{"compound": "MgGeO3 ilmenite", "system": "(0001)-oriented surface, d_slab = 9.3 Å", "experiment": "bulk MgGeO3 (Pbca): optical gap 5.68 eV (polycrystal, 295 K, diffuse reflectance)", "method": "PBE", "calculated energy band gap [eV]": 3.65}
{"compound": "zinc-blende GaP", "system": "(110)-oriented surface, d_slab = 3.8 Å", "experiment": "bulk GaP (F-43m): band gap 2.26 eV (300 K)", "method": "PBE", "calculated energy band gap [eV]": 1.94}
{"compound": "Janus SnSSe", "space_group": "P3m1", "system": "sheet, 3 layers", "experiment": "SnSSe (alloy, P-3m1): band gap 1.59 eV (nanostructure, diffuse reflectance)", "method": "HSEsol", "calculated energy band gap [eV]": 1.26}
{"compound": "TiRuSi", "system": "(001) film, about 7 Å thick (on the ordered crystal's own axes), with C for the outermost Si", "method": "PBE", "calculated energy band gap [eV]": 0.00}
{"compound": "Hf4GeSiN8", "space_group": "C2/m, monoclinic", "method": "PBEsol", "calculated energy band gap [eV]": 0.86}
{"compound": "GaAlIn6P8", "space_group": "P1, triclinic", "method": "WC", "calculated energy band gap [eV]": 0.65}
{"compound": "AlGa3As3Sb", "space_group": "P3m1, trigonal", "method": "PBE", "calculated energy band gap [eV]": 0.00}
{"compound": "Ti2PbBaO6", "space_group": "P4mm, tetragonal", "method": "r²SCAN", "calculated energy band gap [eV]": 2.20}
{"compound": "α-GeTe", "space_group": "R3m", "experiment": "band gap 0.6 eV (distorted rock salt)", "method": "PBE0@PBE", "calculated energy band gap [eV]": 1.36}
{"compound": "K2MgCl4", "space_group": "I4/mmm", "system": "(100) surface, 12.3 Å film", "method": "HSE06@PBE", "calculated energy band gap [eV]": 5.77}
{"compound": "GaLiO2", "space_group": "P4/mmm, tetragonal", "system": "(110)-oriented surface, d_slab = 4.2 Å", "experiment": "bulk GaLiO2 (Pna21): band gap 5.2 eV", "method": "HSE06@PBE", "calculated energy band gap [eV]": 2.78}
{"compound": "ordered Ta0.5Nb0.5Se4", "space_group": "P422, tetragonal", "system": "(100)-oriented surface, d_slab = 17.7 Å", "method": "PBEsol", "calculated energy band gap [eV]": 0.00}
{"compound": "MoCr2Ge6", "space_group": "C222", "system": "(001) surface, 6.7 Å film", "method": "PBE", "remark": "doubtful", "calculated energy band gap [eV]": 0.00}
{"compound": "SnCs2I6", "space_group": "Fm-3m, cubic", "system": "(111)-oriented surface, d_slab = 20.9 Å", "method": "HSE06@PBE", "calculated energy band gap [eV]": 1.12}
{"compound": "Ti2ZrHfO8", "space_group": "I-4, tetragonal", "method": "GW (G0W0@PBE)", "calculated energy band gap [eV]": 4.91}
{"compound": "Zn3SiSe", "space_group": "P3m1", "system": "sheet, 1 layer", "method": "LDA", "calculated energy band gap [eV]": 0.00}
{"compound": "ordered Al0.5Ga0.5N", "space_group": "P4/mmm, tetragonal", "method": "LDA+SOC", "calculated energy band gap [eV]": 0.92}
{"compound": "VMnO4", "space_group": "P2_1/c, monoclinic", "system": "(001)-oriented surface, d_slab = 9.8 Å", "method": "PBE", "calculated energy band gap [eV]": 0.00}
{"compound": "TiSi3C4", "space_group": "P3m1", "system": "(11-20) surface, 7.8 Å film", "method": "HSE06", "calculated energy band gap [eV]": 1.58}
{"compound": "ZrO2", "space_group": "Pca2_1, orthorhombic", "experiment": "ZrO2 (phase not stated): band gap 5.8 eV", "method": "HSE06", "calculated energy band gap [eV]": 5.46}
{"compound": "ZrBaS3", "space_group": "P3m1, trigonal", "experiment": "ZrBaS3 (perovskite, Pnma): band gap 1.73 eV (direct, UV-Vis and photoluminescence)", "method": "HSE06@PBE", "calculated energy band gap [eV]": 2.28}
{"compound": "As2Te3", "space_group": "C2/m", "system": "sheet, 1 layer", "experiment": "bulk As2Te3 (C2/m): band gap 1.0 eV (298 K)", "method": "PBE0@PBE", "calculated energy band gap [eV]": 1.68}
{"compound": "anti-CdI2-type Ti2O", "space_group": "P-3m1, trigonal", "system": "(11-20)-oriented surface, d_slab = 7.4 Å", "method": "LDA", "calculated energy band gap [eV]": 0.00}
{"compound": "MgCdZn2Sn2O8", "space_group": "Pm", "method": "PBE", "calculated energy band gap [eV]": 0.96}
{"compound": "BiSbSeTe2", "space_group": "R3m", "system": "sheet, 1 layer", "method": "HSE06", "calculated energy band gap [eV]": 1.23}
{"compound": "LiNa3C2O6", "space_group": "Cm, monoclinic", "method": "HSE06@PBE", "calculated energy band gap [eV]": 5.62}
{"compound": "YCl3", "space_group": "C2/m, monoclinic", "system": "free-standing 2D crystal, 1 monolayer", "method": "HSE06@PBE", "calculated energy band gap [eV]": 6.64}
{"compound": "Ni2CeGe2", "space_group": "I4/mmm, tetragonal", "system": "(100)-oriented surface, d_slab = 4.1 Å", "experiment": "bulk Ni2CeGe2 (I4/mmm): band gap 0 eV (a metal, no gap)", "method": "r²SCAN", "calculated energy band gap [eV]": 0.00}
{"compound": "Ga5Al3Te4Se2S2", "system": "free-standing 2D crystal", "method": "PBEsol", "calculated energy band gap [eV]": 1.67}
{"compound": "NiCoCaP2", "space_group": "I-4m2, tetragonal", "system": "(100)-oriented surface, d_slab = 5.7 Å", "method": "PBEsol", "calculated energy band gap [eV]": 0.00}
{"compound": "Zn3Cd2S3Se2", "space_group": "R3m, rhombohedral", "method": "LDA", "calculated energy band gap [eV]": 1.01}
{"compound": "Ba4S3O", "space_group": "Pm-3m, cubic", "method": "r²SCAN+D3(BJ)", "calculated energy band gap [eV]": 1.80}